a learned potential, on a structure that the potential relaxed and DFT didn't run on OsBe2Si (Fm-3m, No. 225) finished: volume by a learned potential, on a structure that it relaxed and DFT didn't = 10.40 Å³ per atom, formation energy by a learned potential, on a structure that it relaxed and DFT didn't = 0.178 eV per atom, energy above rivals by a learned potential, on a structure that it relaxed and DFT didn't = 578 meV per atom
DFT (r2SCAN) run on Sr(OH)2 (Pnma, No. 62) finished: theoretical band gap = 4.78 eV
DFT (r2SCAN) run on LuIr3B2 (P6/mmm), (10-10) surface finished: surface energy = 2.26 J/m²
r²SCAN+rVV10 run on RbLaSe2 (R-3m, No. 166) finished: volume = 33.6 Å³ per atom [experimental value: volume 33.60 Å³/atom (153 K, diffraction)]
DFT (r2SCAN) run on ilmenite NaBiO3 (R-3) finished: volume = 14.3 Å³ per atom [experimental value: volume 14.30 Å³/atom (diffraction)]
r²SCAN+rVV10 run on AlSbO4 (P21212, No. 18) finished: density = 5.89 g/cm³, cohesive energy = 5.34 eV/atom
PBE0 run on wurtzite ZnO (P63mc) finished: volume = 11.9 Å³ per atom [experimental value: volume 11.90 Å³/atom (298 K, diffraction)]
DFT (PBE) run on IrPtBe2 (Fm-3m) finished: volume = 11.2 Å³ per atom
DFT (r2SCAN) run on rock-salt InSe finished: net moment = 0.00 μB per atom
VASP (PBEsol with hybrid band edges) run on GaAs containing 10^17 Zn atoms/cm³, grown at 1000 °C and anion richness 0.6 (0 = anion-poor, 1 = anion-rich) finished: log10 of the holes per cm³ = 16.96, log10 of the compensating charge per cm³ = 15.83, log10 of the solubility per cm³ = 20.44, supersaturation = -1.61 eV
DFT (PBE) run on BaCuAu (P-6m2, No. 187), (10-12) slab finished: surface energy = 0.62 J/m²
DD-RSH-CAM run on α-MgCl2 (R-3m, No. 166) finished: theoretical excess of the least direct gap over the band gap by DD-RSH-CAM = 0.07 eV
DFT (r2SCAN) run on Ti2ON2 (Iba2, No. 45) finished: volume = 10.5 Å³ per atom
r²SCAN+rVV10 run on Zn3S2F2 (I-4m2) finished: net moment = 0.00 μB per atom
r²SCAN+rVV10 run on InGa(BO3)2 (R-3) finished: net moment = 0.00 μB per atom
r²SCAN+rVV10 run on Ac2Th5Si12 (P6/mmm) finished: volume = 22.5 Å³ per atom
r²SCAN+rVV10 run on Li2PbCl6 (P-31m, No. 162) finished: density = 3.48 g/cm³, energy above competing phases = 22 meV/atom, cohesive energy = 3.04 eV/atom
DFT (PBE) run on Ba2Ca2Al3Si3 (Amm2) finished: net moment = 0.00 μB per atom
Our DFT code (r²SCAN) run on silicon with gallium and phosphorus concentrations of 10^19.75 and 10^16 cm⁻³ respectively, grown at 1100 °C under a hydrogen partial pressure of 10^−4 bar and post-annealed at 600 °C finished: log10 of the holes per cm³ = 19.75, log10 of the solubility per cm³ = 20.39, supersaturation = -0.308 eV
r²SCAN+rVV10 run on defect chalcopyrite CdGa2Te4 (I-4) finished: density = 5.66 g/cm³, energy above competing phases = -16 meV/atom, cohesive energy = 2.93 eV/atom [experimental value: density 5.63 g/cm³ (thiogallate type, directly measured density)]
DFT (r2SCAN) run on CoNi2Cu2 (R-3m, No. 166) finished: energy of formation = 0.02 eV per atom
DFT (r2SCAN) run on TlV6S8 (P-3, No. 147) finished: volume = 17.6 Å³ per atom
DFT (PBE) run on BaAl2 (P4/nmm) finished: density = 3.61 g/cm³, energy above competing phases = -1 meV/atom, cohesive energy = 3.17 eV/atom, states at Fermi level = 0.31 per eV per atom
DFT (r2SCAN) run on ScTi10As12 (P3m1, No. 156) finished: density = 5.70 g/cm³, energy above competing phases = 40 meV/atom, cohesive energy = 4.73 eV/atom, states at Fermi level = 0.60 per eV per atom
DFT (PBE) run on BaPd2 (P6/mmm) finished: volume = 26.6 Å³ per atom
DFT (r2SCAN) run on RuB2S3 (P6322, No. 182) finished: bulk modulus = 153 GPa
r²SCAN+rVV10 run on ThPd (Pnma), (001) surface finished: work function = 3.21 eV
DFT (r2SCAN) run on Rb4MgCdO4 (I222, No. 23) finished: energy of formation = -1.53 eV per atom
DFT (r2SCAN) run on Li8HgCd3Cl16 (Pm) finished: density = 3.24 g/cm³, energy above competing phases = 34 meV/atom, cohesive energy = 3.00 eV/atom
Our DFT code (r²SCAN) run on GaSe containing 10^18.5 Mg atoms/cm³, grown at 900 °C and anion richness 0.7 (0 = anion-poor, 1 = anion-rich) finished: log10 of the holes per cm³ = 17.67, acceptor level = 0.142 eV, log10 of the compensating charge per cm³ = 17.04, supersaturation = 0.477 eV
PBE hop and exchange barriers with kinetic Monte Carlo run on Ag epilayer grown at 0.1 monolayers/s on a −2%-strained Ag(100) substrate held at 210 K finished: atoms swapped into the seed = 0.0 %
r²SCAN+rVV10 run on K3SbSe4 (Cmc21, No. 36) finished: energy of formation = -1.03 eV per atom